Simulation summary

* aluminium nitride (AlN) (No. 194): HSE06@PBE calculated smallest direct gap 3.828 eV; vs experiment: AlN (F-43m): smallest direct gap = 5.93 eV (film, spectroscopic ellipsometry)
* W4RuNi (R-3m): PBEsol lattice parameter a 3.996 Å, c-axis lattice parameter 21.47 Å, theoretical density 15.02 g/cm³, average nearest-neighbor distance 2.492 Å
* Li5Cl4Br (No. 139): PET-OMat-S (machine-learned potential) softest optical mode frequency at q = 0 (negative if unstable) 64.82 cm⁻¹
* iron monoboride (FeB) (No. 62), -4.5% [100] uniaxial strain: PBEsol lattice parameter a 5.077 Å, b-axis lattice constant 3.055 Å, c-axis lattice parameter 3.949 Å, theoretical density 7.228 g/cm³, average nearest-neighbor distance 1.965 Å, minimum first-shell coordination distance d_min of Fe 2.082 Å; vs experiment: FeB (Pnma): a = 5.51, b = 2.95, c = 4.06 Å (powder, room-temperature XRD, on the paper's own axes); unstrained FeB (Pnma): density = 6.75 g/cm³
* Tl6SiGeF14 (Cmmm), +1.2% biaxial strain in the (100) plane: PBEsol CBM effective mass 0.49 m₀
* K2PtH4 (No. 139), under uniaxial strain of -2.4% in the [100] direction, other dimensions fixed: HSE06@PBE calculated smallest direct gap 3.870 eV
* BaCd2Sb2 (P-3m1): LDA calculated band-gap energy 0.00 eV
* Ta2Se3S, two-dimensional crystal: HSE03 (remark: doubtful: this k-mesh is coarse for a metal) WF 5.68 eV